First-principles data

With DFT (PBEsol), we obtain for monoclinic Pb6S5Se (C2/m) a cell volume per atom of 26.2 Å³ per atom.
With DFT (PBEsol), we obtain for monoclinic Mg5Zn3S8 (Pm) a direction-averaged hole mass m_h (harmonic mean) of 0.585 m0.
With HSE06 hybrid DFT, we obtain for Ti2TaSe2Te4 (P3m1) a theoretical electronic band gap of 0.00 eV.
Calculations on BaMo2O4 (I41/amd) with r2SCAN meta-GGA yield a formation energy of -2.08 eV atom⁻¹.
Calculations on monoclinic Cs2CdSnTeSe3 (P21) with DFT-LDA (remark: doubtful: it includes the strain energy of another functional's geometry) yield a configurational energy (Cm ordering taken as zero) of -2.728 meV/atom.
Calculations on monoclinic HgTeSe2 (C2/m) with rev-vdW-DF2 (remark: doubtful) yield a conduction-band effective mass of 0.31 m0.
Calculations on monoclinic RbLiCuP (P21/m) with HSE06 hybrid DFT yield a calculated density of 3.192 g/cm^3, a mean nearest-neighbor separation of 2.590 Å, a lattice parameter a of 6.183 Å, a b-axis length of 4.908 Å, a lattice constant c of 6.428 Å and a cell angle beta (conventional cell) of 94.49 degrees.
Calculations on Sr2ZrAu3Sb4 (P-4m2) with AM05 yield a cell volume per atom of 25.5 Å³ per atom.
Calculations on tetragonal Ca2Ir4GaSi3 (P-4m2) with AM05 yield a density of electronic states g(E) within roughly 0.2 eV on either side of the Fermi level of 0.387 states/eV per atom.
Calculations on C16H6Cl2N4 (P21/c) with rev-vdW-DF2 yield a theoretical electronic band gap of 1.48 eV.
Calculations on rhombohedral KSmSe2 (R-3m) (+1% uniaxial strain along [11-20]) with DFT (PBEsol) yield a lattice constant c of 22.41 Å, a calculated density of 4.855 g/cm^3, a mean nearest-neighbor separation of 3.008 Å, a minimum first-shell distance around K of 3.301 Å, a longest K bond length in the first coordination shell of 3.308 Å and an average lateral strain of -0.322 %.
Calculations on cubic Sr6AlInO2 (Fm-3m) (+0.75% biaxial strain in the (001) plane) with PET-MAD-S 1.6 (machine-learned potential) yield an elastic strain energy of 0.752 meV/atom and an average of the two in-plane principal stresses (tension taken as positive) of 0.560 GPa.
With rMS-RPBEl, we obtain for tetragonal FeIrPt6 (I4/mmm) (remark: doubtful: it includes the strain energy of another functional's geometry) a formation energy of -0.12 eV atom⁻¹.
Calculations on monoclinic CaCdNb4O12 (C2/m) (-0.5% uniaxial strain along [010]) with DFT (PBEsol) yield an elastic strain energy of 0.203 meV/atom and a uniaxial stress σ (positive in tension) of -0.886 GPa.
Calculations on NaBaCdSb (F-43m) with r2SCAN meta-GGA yield a cell volume per atom of 32.9 Å³ per atom.
With r2SCAN meta-GGA, we obtain for rhombohedral KLuTe2 (R-3m) a cell volume per atom of 34.4 Å³ per atom.
With rev-vdW-DF2, we obtain for FePtSe (P-3m1) a net magnetic moment μ of 0.58 μ_B/atom.
With DFT-LDA, we obtain for tetragonal BaYMn4P4 (P4/mmm) (at 3 GPa) a density of electronic states g(E) within roughly 0.2 eV on either side of the Fermi level of 0.584 states/eV per atom, a spin polarisation in the vicinity of the Fermi level of -27.22 % and a largest on-site spin moment of 1.576 Bohr magnetons.
With PET-MAD-S 1.6 (machine-learned potential), we obtain for trigonal Ga2AlN2As (P3m1) a cell volume per atom of 14.2 Å³ per atom.
With PET-MAD-S 1.6 (machine-learned potential), we obtain for simple hexagonal silicon a cell volume per atom of 14.8 Å³ per atom. In the lab, Si (Fd-3m) shows a volume of 20.02 Å³/atom (diffraction).
With r2SCAN meta-GGA, we obtain for tetragonal AgZnTe2 (I-42d) (+3% uniaxial strain along [110]) a cell volume per atom of 29.8 Å³ per atom.
Calculations on rhombohedral Ba2La2ZnW2O12 (R-3) with WC (remark: doubtful: it includes the strain energy of another functional's geometry) yield a formation energy of -2.78 eV atom⁻¹.
Calculations on tetragonal NiBiNO (P4/nmm) with r²SCAN+rVV10 (remark: doubtful: it includes the strain energy of another functional's geometry) yield a formation energy of -0.26 eV atom⁻¹.
With DFT (PBEsol), we obtain for tetragonal MnFe4Co2Pt (I4/mmm) a lowest q = 0 optical phonon frequency ν_opt (minus sign if imaginary) of 83.71 1/cm.